{"compound": "2H-cadmium iodide", "system": "2D sheet, thickness 1 layer", "experimental value": "CdI2 (P-3m1): band gap = 3.48 eV (an indirect gap, at 77 K, by optical absorption, on a single crystal)", "method": "PBE0@PBE", "theoretical bandgap energy [eV]": 4.1}
{"compound": "RhPtCu2", "space_group": "R3m", "method": "HSE06", "DOS within ~0.2 eV of E_F [states/eV per atom]": 0.615, "average band velocity magnitude at E_F [10⁵ m/s]": 4.955}